Compound, lab value, Method, Cell volume per atom [Å^3/atom]
β-trisilicon tetranitride, "volume 10.40 Å³/atom (295 K, diffraction)", MACE-MPA-0 (machine-learned potential), 10.6